Computed values

Zr₂MgN (C2/m) / PBEsol / lattice constant a: 5.584 Å / lattice constant b: 3.281 Å / lattice constant c: 7.975 Å / density: 5.213 g/cm³ / mean distance to the nearest neighbour: 2.468 Å / mean distance from Zr to its 3 nearest neighbours: 2.243 Å
CrB-type NiB, -3% uniaxial deformation along [010] / r2SCAN / lattice constant a: 2.960 Å / lattice constant b: 7.088 Å / lattice constant c: 2.981 Å / density: 7.381 g/cm³ / mean distance to the nearest neighbour: 1.899 Å / shortest distance from B to its first shell of neighbours: 1.773 Å; vs experiment: NiB (Cmcm): a = 2.925, b = 7.396, c = 2.966 Å (diffraction, on the paper's own axes); unstrained NiB (CrB type, Cmcm): density = 7.13 g/cm³
Bi₂Mn₂Ba (I4/mmm), under an applied pressure of 0.5 GPa / r2SCAN / lattice constant a: 4.492 Å / lattice constant c: 14.68 Å / density: 7.461 g/cm³ / mean distance to the nearest neighbour: 3.010 Å; vs experiment: Bi2Mn2Ba (ThCr2Si2-type tetragonal, I4/mmm) at ambient pressure: a = 4.49, c = 14.687 Å (300 K, powder XRD)
ordered BeGe₀.₅Si₀.₅As₂ (I-4) / r2SCAN / lattice constant a: 5.368 Å / lattice constant c: 10.74 Å / density: 4.489 g/cm³ / mean distance to the nearest neighbour: 2.290 Å / mean distance from Be to its 4 nearest neighbours: 2.257 Å
hexagonal GeSb₄Te₇ (P-3m1), +0.8% uniaxial deformation along [1-100] / r2SCAN+rVV10 / lattice constant a: 4.293 Å / lattice constant c: 23.99 Å / density: 6.331 g/cm³ / mean distance to the nearest neighbour: 3.007 Å / shortest distance from Sb to its first shell of neighbours: 2.994 Å / longest distance from Sb to its first shell of neighbours: 3.178 Å; vs experiment: unstrained GeSb4Te7 (hexagonal, P-3m1): a = 4.21, c = 23.65 Å; unstrained GeSb4Te7 (trigonal, P-3m1): density = 6.503 g/cm³ (calculated from lattice parameters)
Ti2NbSi2 (P4/mbm), +3% uniaxial strain along [110] / r2SCAN / lattice constant a: 6.783 Å / lattice constant c: 3.381 Å / density: 5.230 g/cm³ / mean distance to the nearest neighbour: 2.520 Å / shortest distance from Nb to its first shell of neighbours: 2.653 Å / longest distance from Nb to its first shell of neighbours: 2.705 Å
Ag₃K₂RbSb₂ (R-3m) / r2SCAN / lattice constant a: 6.201 Å / lattice constant c: 22.91 Å / density: 4.771 g/cm³ / mean distance to the nearest neighbour: 3.094 Å
RuV₃ (Fm-3m) / r2SCAN / lattice constant a: 5.945 Å / density: 8.025 g/cm³ / mean distance to the nearest neighbour: 2.574 Å
Ir₂ZrCa (P4/mmm), -3% (001) biaxial strain / r2SCAN / lattice constant a: 3.143 Å / lattice constant c: 7.370 Å / density: 11.76 g/cm³ / mean distance to the nearest neighbour: 2.821 Å / shortest distance from Ca to its first shell of neighbours: 3.035 Å / longest distance from Ca to its first shell of neighbours: 3.685 Å
MoCo2 (Cmcm), at 15 GPa / r2SCAN / lattice constant a: 2.554 Å / lattice constant b: 13.04 Å / lattice constant c: 4.037 Å / density: 10.56 g/cm³ / mean distance to the nearest neighbour: 2.483 Å / shortest distance from Mo to its first shell of neighbours: 2.478 Å
ThLi₂K₂O₄ (C2/m), -1.5% (001) biaxial strain / PBEsol / lattice constant a: 12.04 Å / lattice constant b: 3.563 Å / lattice constant c: 8.714 Å / density: 4.624 g/cm³ / mean distance to the nearest neighbour: 2.173 Å / shortest distance from Li to its first shell of neighbours: 1.919 Å
ZnPd₂Pt₂ (C2/m) / r2SCAN / lattice constant a: 4.751 Å / lattice constant b: 13.78 Å / lattice constant c: 2.777 Å / density: 15.05 g/cm³ / mean distance to the nearest neighbour: 2.709 Å / mean distance from Zn to its 12 nearest neighbours: 2.737 Å